{"formula": "AlGaAs2", "sg": "Pmn21", "xc": "PBEsol+D3", "configurational energy (Cm ordering taken as zero) [meV atom⁻¹]": -0.137}
{"formula": "hexagonal LaYRh6Al4 intermetallic", "sg": "P6/mmm", "case": "on the lattice of LaYRh6Sn4", "xc": "PBE", "remark": "doubtful", "electronic density of states near the Fermi level (within about 0.4 eV) [states/eV per atom]": 0.707}
{"formula": "tetragonal cobalt nickel silicide (CoNiSi4)", "sg": "P4/mmm", "xc": "PET-OMat-S (machine-learned potential)", "lowest optical phonon frequency at Γ (imaginary shown as negative) [cm⁻¹]": 161.9}
{"formula": "orthorhombic strontium manganese oxide (SrMn4O9)", "sg": "Pmmn", "xc": "PBE+U", "enthalpy of formation [eV per atom]": -1.98}
{"formula": "PdFe", "sg": "P-3m1", "xc": "TPSS", "electronic density of states near the Fermi level (within about 0.2 eV) [states/eV per atom]": 0.911, "⟨v_F⟩ [10⁵ m/s]": 3.272, "spin polarisation in the vicinity of the Fermi level [%]": -66.28, "maximum site-projected spin moment [μ_B]": 2.830, "lab value": "PdFe (CuAuI type, P4/mmm): ordered moment 2.85 μB (for Fe)"}
{"formula": "tetragonal zinc tin oxide (ZnSnO2)", "sg": "P4/nmm", "xc": "r2SCAN+rVV10", "directional harmonic mean hole mass ⟨1/m_h*⟩⁻¹ [m₀]": 0.590}
{"formula": "orthorhombic Nb8C5N", "sg": "Cmmm", "xc": "LDA", "lattice parameter a [angstrom]": 6.202, "unit-cell parameter b [angstrom]": 8.776, "unit-cell edge length c [angstrom]": 6.206, "ρ_calc [g/cm3]": 8.035, "mean nearest-neighbour (NN) spacing [angstrom]": 2.141, "minimum first-shell distance around N [angstrom]": 2.097}
{"formula": "rhombohedral InScAsCl", "sg": "R3m", "case": "on the lattice of InGaAsCl", "xc": "rev-vdW-DF2", "remark": "doubtful", "directional harmonic mean hole mass ⟨1/m_h*⟩⁻¹ [m₀]": 2.372}
{"formula": "hexagonal Li6CuGa intermetallic", "sg": "P-6m2", "xc": "optB88-vdW", "calculated band gap [eV]": 0.00}
{"formula": "cubic copper gallium carbide (CuGaC)", "sg": "F-43m", "xc": "WC", "electronic density of states near the Fermi level (within about 0.2 eV) [states/eV per atom]": 0.047}
{"formula": "tetragonal strontium yttrium iron oxide (SrYFe2O5)", "sg": "I4/mmm", "xc": "r2SCAN", "net magnetic moment μ [μB per atom]": 0.00}
{"formula": "triclinic Sb5Al3P4As4", "sg": "P1", "xc": "PBEsol", "lowest optical phonon frequency at Γ (imaginary shown as negative) [cm⁻¹]": 41.10}
{"formula": "trigonal CaSc2Si2O8", "sg": "P-3c1", "case": "-2.4% biaxial strain in the (0001) plane, other dimensions held", "xc": "PBE", "calculated band gap [eV]": 4.90}
{"formula": "trigonal Ru2NiCu3 intermetallic", "sg": "P-3m1", "xc": "MACE-MPA-0 (machine-learned potential)", "bulk modulus B [GPa]": 188}
{"formula": "orthorhombic RuNiCu intermetallic", "sg": "Fmm2", "xc": "PBE", "lattice parameter a [angstrom]": 2.728, "unit-cell parameter b [angstrom]": 4.297, "unit-cell edge length c [angstrom]": 12.88, "ρ_calc [g/cm3]": 9.825, "mean nearest-neighbour (NN) spacing [angstrom]": 2.488}
{"formula": "cubic BaSnO3", "sg": "Pm-3m", "case": "started as R3m", "xc": "PBEsol", "remark": "doubtful", "orientationally averaged electronic relative permittivity ε_r,∞": 5.117, "lab value": "electronic permittivity 3.39 (single crystal, 298 K, melt-grown, ellipsometry)"}
{"formula": "tetragonal LaCuCoSn2 intermetallic", "sg": "P4/nmm", "xc": "PBE", "cell volume per atom [Å^3/atom]": 21.1}
{"formula": "rhombohedral GeScSbS4", "sg": "R3m", "xc": "optB86b-vdW", "calculated smallest direct gap [eV]": 0.389}
{"formula": "L21 NbRu2Al", "xc": "PBE", "electronic density of states near the Fermi level (within about 0.2 eV) [states/eV per atom]": 0.072, "Hill shear modulus [GPa]": 118.8, "polycrystalline Young's modulus (Hill) [GPa]": 304.5, "elastic constant C11 [GPa]": 402.6, "elastic constant C12 [GPa]": 146.5, "elastic constant C44 [GPa]": 113.1}
{"formula": "InGaSb2", "sg": "P3m1", "case": "+2% biaxial strain in the (0001) plane", "xc": "PBEsol", "strain-induced change in total energy [meV atom⁻¹]": 6.614, "mean in-plane stress (negative in compression) [GPa]": 1.796}
{"formula": "1T-TiSe2", "sg": "P-3m1", "case": "-0.8% biaxial strain in the (0001) plane", "xc": "r2SCAN+rVV10", "cell volume per atom [Å^3/atom]": 21.8, "lab value": "unstrained TiSe2 (P-3m1): volume 21.80 Å³/atom (diffraction)"}
{"formula": "trigonal MgZrCSe", "sg": "P3m1", "xc": "PBE", "cell volume per atom [Å^3/atom]": 22.3}
{"formula": "monoclinic lithium scandium yttrium sulfide (Li2ScYS4)", "sg": "C2/m", "case": "on the lattice of Li2ScBiS4", "xc": "r2SCAN", "mean nearest-neighbour (NN) spacing [angstrom]": 2.622, "average of the 6 shortest interatomic distances from the Y site [angstrom]": 2.727}
{"formula": "tetragonal IrMn intermetallic", "sg": "P4/mmm", "case": "-1.2% biaxial strain in the (001) plane", "xc": "SevenNet-l3i5 (machine-learned potential)", "strain-induced change in total energy [meV atom⁻¹]": 5.751, "mean in-plane stress (negative in compression) [GPa]": -6.294}